Experimentally, PbF2 (Fm-3m) has a formation enthalpy of -675.99 kJ/mol (β, 298.15 K). Calculations on beta-PbF₂ with SevenNet-0 (machine-learned potential) yield an energy of formation of -2.37 eV per atom.
Calculations on Cd5STe4 (space group Imm2) with DFT (LDA) yield an energy of formation of -0.41 eV per atom.
Calculations on a sheet of InGaSe2 (space group P63mc) (1 layer) with rSCAN (remark: doubtful: it includes the strain energy of another functional's geometry) yield an energy of formation of -0.64 eV per atom.
Calculations on Al₁₂SbP₃As₈ (space group Cm) with DFT (r2SCAN) (remark: doubtful: it includes the strain energy of another functional's geometry) yield an energy of formation of -0.61 eV per atom.
Calculations on AlBNAs (space group Cm) with DFT (r2SCAN) (remark: doubtful: it includes the strain energy of another functional's geometry) yield an energy of formation of -0.41 eV per atom.
With DFT (PBEsol), we obtain for SnGeSeTe (space group R3m) an energy of formation of -0.26 eV per atom.
In experiments on CoSi (P213), the formation enthalpy is -100.4 kJ/mol (298 K). With DFT (PBEsol), we obtain for B20 CoSi (space group P2₁3) an energy of formation of -0.70 eV per atom.
Calculations on SnCuO₂ (space group P4mm) with PBE+D3 yield an energy of formation of -0.74 eV per atom.
Calculations on SnCuNi₂ (space group Ama2) with RPBE (remark: doubtful: it includes the strain energy of another functional's geometry) yield an energy of formation of -0.03 eV per atom.
Calculations on Al₂GaSb₃ (space group P3m1) with PET-OMAD-S (machine-learned potential) yield an energy of formation of -0.12 eV per atom.
Calculations on ZrHfN₂O (space group Cm) with MACE-MPA-0+D3(BJ) (machine-learned potential) yield an energy of formation of -2.29 eV per atom.
In the lab, NiB (Cmcm) shows a formation enthalpy of -46 kJ/mol (quoted from thermochemical reference data). Calculations on NiB (space group Cmcm) with DFT (PBE) (remark: doubtful: it includes the strain energy of another functional's geometry) yield an energy of formation of -0.23 eV per atom.
Calculations on a sheet of Pt3Te2 (space group I4/mmm) (1 layer) with rev-vdW-DF2 (remark: doubtful: it includes the strain energy of another functional's geometry) yield an energy of formation of 0.10 eV per atom.
Calculations on GeSi₂N₄ (space group P2₁/m) with TPSS (remark: doubtful: it includes the strain energy of another functional's geometry) yield an energy of formation of -0.76 eV per atom.
Experimentally, AuSn4 (η, Aea2) has a formation enthalpy of -38.7 kJ/mol (273 K). With DFT (r2SCAN), we obtain for eta-AuSn4 (space group Ccce) (remark: doubtful: it includes the strain energy of another functional's geometry) an energy of formation of 0.03 eV per atom.
Calculations on Pt₈Si₃Ge (space group P4/mmm) with r²SCAN+D3(BJ)-ATM yield an energy of formation of -0.69 eV per atom.
With DFT (PBEsol), we obtain for Mg₃Cu₃P₄ (space group P-43m) an energy of formation of -0.21 eV per atom.
With DFT (PBE), we obtain for Ni₂GeSi (space group Pmn2₁) an energy of formation of -0.40 eV per atom.
With rev-vdW-DF2, we obtain for Ge4S2TeSe (space group Cm) an energy of formation of -0.25 eV per atom.
Calculations on Te5Se3 (space group Pm-3m) with DFT (PBEsol) yield an energy of formation of 0.05 eV per atom.
With DFT (LDA), we obtain for V₃Sb₂ (space group R-3m) an energy of formation of -0.15 eV per atom.
With SevenNet-l3i5 (machine-learned potential), we obtain for elpasolite AlNaK₂F₆ an energy of formation of -3.25 eV per atom.
With DFT (PBEsol), we obtain for FePtNi2 (space group Cmmm) an energy of formation of -0.08 eV per atom.
Calculations on ZnMgO₂ (space group P3m1) with DFT (r2SCAN) (remark: doubtful: it includes the strain energy of another functional's geometry) yield an energy of formation of -2.29 eV per atom.
Calculations on ZrHf₂Se₅Te (space group Cm) with PBE+D3(BJ) yield an energy of formation of -1.25 eV per atom.
With rev-vdW-DF2, we obtain for a sheet of alpha-GeSe (space group Pnma) (1 layer) an energy of formation of -0.13 eV per atom.
Calculations on AlInP₂ (space group P3m1) with RPBE (remark: doubtful: it includes the strain energy of another functional's geometry) yield an energy of formation of -0.41 eV per atom.
Calculations on CdZnAl2Ga2O8 (space group C2/m) with MACE-MPA-0 (machine-learned potential) yield an energy of formation of -2.12 eV per atom.
Calculations on Sc4Ga3AlN8 (space group Cm) with DFT (PBE) (remark: doubtful: it includes the strain energy of another functional's geometry) yield an energy of formation of -1.06 eV per atom.
Calculations on Ni₁₂Ge₂AlSi (space group I4/mmm) with DFT (PBE) yield an energy of formation of -0.37 eV per atom.
With PET-OMat-S (machine-learned potential), we obtain for AlScYN₃ (space group Pmmm) an energy of formation of -1.46 eV per atom.
With DFT (LDA), we obtain for L10 NiCu (space group P4/mmm) (remark: doubtful: it includes the strain energy of another functional's geometry) an energy of formation of 0.09 eV per atom.